tetragonal BaSnF4: theory against experiment

Density. Calculations give 5.27 g/cm³ with rev-vdW-DF2, 4.79 g/cm³ with GGA-PBE, 5.35 g/cm³ with optB86b-vdW, 5.46 g/cm³ with HSE06+D3, 5.28 g/cm³ with r²SCAN+U, 5.468 g/cm³ with r²SCAN+D3(BJ), 4.99 g/cm³ with HSE, 5.49 g/cm³ with r²SCAN+rVV10, 5.232 g/cm³ with PBE+D3(BJ) and 5.29 g/cm³ with r²SCAN. Measurements give 5.15 g/cm³ (tetragonal, X-ray density).

Lattice constant c. Calculations give 10.83 Å with rev-vdW-DF2, 10.87 Å with PBE+D3(BJ) and 10.81 Å with r²SCAN+D3(BJ). Experiment gives 11.48 Å (powder, X-ray diffraction), 11.251 Å (synchrotron powder XRD), 11.281 Å (298 K, neutron powder diffraction) and 11.289 Å (powder, X-ray diffraction).

Highest zone-center phonon (calculated without LO-TO splitting). Calculations give 437.4 cm⁻¹ with PBE+D3(BJ) and 457 cm⁻¹ with r²SCAN+rVV10. Experiment gives 467 cm⁻¹ (powder, Raman at ambient pressure).

Lattice constant a. Calculations give 4.32 Å with r²SCAN+D3(BJ), 4.403 Å with PBE+D3(BJ) and 4.392 Å with rev-vdW-DF2. In the lab it is 4.354 Å (tetragonal ordered fluorite-type, powder, diffraction), 4.36 Å (tetragonal, powder, precipitated and leached in water, crystallites about 7 by 21 nm, X-ray diffraction) and 4.356 Å (tetragonal).